DFT results

Formula	Symmetry	System	measured	Theory	Remark	Result
karrooite (magnesium dititanate)	Cmcm	(100) plane strained biaxially by -2%	-	DFT-r2SCAN	doubtful	mean electron effective mass 1.89 electron masses
InGa<sub>2</sub>AlP<sub>4</sub>	Amm2	-3% biaxial strain in (100), no Poisson relaxation	-	HSE06@PBE	-	calculated band gap 1.87 eV
SnPbS<sub>2</sub>	P4/nmm	-	SnPbS2 (teallite, Pnma): density 6.36 g/cm³ (measured on mineral)	DFT-PBEsol	-	density 6.569 g/cm³; mean distance to the nearest neighbour 2.864 Å; lattice constant a 4.110 Å; lattice constant c 11.67 Å; mean distance from the S site to its 6 nearest neighbours 2.910 Å
Ag4FCl3	P4/mmm	-	-	PBE+D3(BJ)	-	mean electron effective mass 0.29 electron masses
ordered Ge<sub>0.25</sub>Si<sub>0.75</sub>O<sub>2</sub>	Cmmm	+2.4% biaxial strain in (001), no Poisson relaxation	-	PBE0@PBE	-	calculated smallest direct gap 6.153 eV
Pb<sub>3</sub>GeSe<sub>4</sub>	P4/mmm	-	-	DFT-r2SCAN	-	calculated band gap 0.43 eV
GaAl2PAs2	P3m1	at 3 GPa	-	revPBE	-	calculated band gap 1.30 eV
Pb<sub>5</sub>S<sub>2</sub>Se<sub>2</sub>Te	I-4m2	-	-	DFT-PBE	-	volume 41.2 Å³ per atom
InAgSe	P4/mmm	at 15 gigapascals	-	WC	-	density of states within about 0.2 eV of the Fermi level 0.320 states/eV per atom; mean Fermi velocity 8.474 10⁵ m/s
Ca<sub>2</sub>AsH	P4/mmm	-	-	DFT-PBEsol	-	shear modulus (Hill average) 33.39 GPa; Young's modulus (Hill average) 80.80 GPa; elastic constant C11 99.76 GPa; elastic constant C12 33.76 GPa; elastic constant C13 11.64 GPa; elastic constant C33 105.1 GPa
cubic SrTiO3	Pm-3m	+2% uniaxial strain along [001]	unstrained SrTiO3 (Pm-3m): volume 11.91 Å³/atom (diffraction)	DFT-r2SCAN	-	volume 12.1 Å³ per atom
NiCu<sub>4</sub>	C2/m	-	-	MEAM (force field)	-	volume 11.6 Å³ per atom
RuCo<sub>2</sub>NiSi<sub>8</sub>	Pmmm	-	-	DFT-PBEsol	without LO-TO splitting	highest zone-center phonon frequency 416 cm⁻¹
TiMoCu<sub>2</sub>	P4mm	-	-	EAM (force field)	doubtful: it relaxed to a cell whose proportions differ from the given one's by over 8%	bulk modulus 127 GPa
Li<sub>6</sub>Hf<sub>2</sub>O<sub>7</sub>	C2/c	(001) plane strained biaxially by +3%	-	DFT-PBEsol	-	calculated band gap 4.20 eV
Ta<sub>2</sub>MoCd	Fm-3m	-	-	r2SCAN+SOC	-	volume 17.7 Å³ per atom
γ-Si3N4	Fd-3m	-	-	WC	-	energy relative to the P63/m structure 31.22 meV/atom
Bi<sub>2</sub>FeAlSe<sub>6</sub>	R3	-	-	DFT-PBEsol	-	formation energy -0.31 eV per atom
ScSb<sub>3</sub>STe<sub>5</sub>	R3m	-	-	DFT (LDA)	-	volume 29.1 Å³ per atom
YSbTe<sub>4</sub>	P-6m2	at the lattice parameters of BiSbTe<sub>4</sub>	-	DFT (LDA)	-	density of states within about 0.2 eV of the Fermi level 0.766 states/eV per atom
ordered HgS<sub>0.6</sub>Se<sub>0.4</sub>	R3m	-	-	DFT (LDA)	-	shear modulus (Hill average) 15.15 GPa; Young's modulus (Hill average) 41.99 GPa; elastic constant C11 87.31 GPa; elastic constant C12 50.62 GPa; elastic constant C13 45.51 GPa; elastic constant C33 94.74 GPa
SbNbO<sub>4</sub>	Cmmm	-	SbNbO4 (Pna21): volume 13.47 Å³/atom (diffraction)	DFT-PBEsol	-	volume 13.3 Å³ per atom
Ba<sub>2</sub>MgF<sub>6</sub>	P-3m1	-	-	DFT-PBE	-	mean electron effective mass 0.50 electron masses
ZrSi<sub>5</sub>Ge<sub>6</sub>	P3m1	-	-	DFT-r2SCAN	doubtful: the gap is so narrow that the bands may be inverted	hole mass (harmonic mean over directions) 0.238 m_e
KLi<sub>4</sub>NbO<sub>5</sub>	P-1	+3% biaxial strain in (001), no Poisson relaxation	-	DFT-PBEsol	-	mean distance to the nearest neighbour 2.014 Å; shortest distance from Li to its first shell of neighbours 1.950 Å; longest distance from Li to its first shell of neighbours 2.195 Å
SrMg<sub>2</sub>P<sub>2</sub>	P-3m1	at the lattice parameters of SrMg<sub>2</sub>As<sub>2</sub>	-	DFT-PBE	-	lowest optical phonon at the zone centre (negative if imaginary) 101.8 cm⁻¹; mean electronic relative permittivity 7.852
ordered MoS<sub>1.5</sub>Se<sub>0.5</sub>	-	two-dimensional (2D) nanosheet, biaxially strained in plane by +2%	-	DFT-PBE	doubtful	ionization potential 5.88 eV
BaSnSO<sub>6</sub>	F-43m	-	-	DFT-r2SCAN	-	calculated band gap 0.00 eV
B<sub>3</sub>As<sub>2</sub>Sb	Cc	-	-	DFT-PBE	-	volume 15.4 Å³ per atom
Li2WO4	Fd-3m	+2.4% biaxial strain in the (001) plane	unstrained Li2WO4 (R-3): optical gap 4.1 eV (direct allowed Tauc fit, UV-Vis Kubelka-Munk Tauc plot)	HSE06@PBE	-	calculated band gap 6.48 eV
ordered W<sub>0.5</sub>Mo<sub>0.5</sub>N	Pmm2	-	-	DFT (LDA)	-	volume 9.9 Å³ per atom
ordered Hf<sub>0.5</sub>Zr<sub>0.5</sub>Se<sub>2</sub>	Pc	(010) plane strained biaxially by -2%	-	DFT-PBE	-	longest distance from Zr to its first shell of neighbours 2.833 Å; strain normal to the (010) plane 1.349 %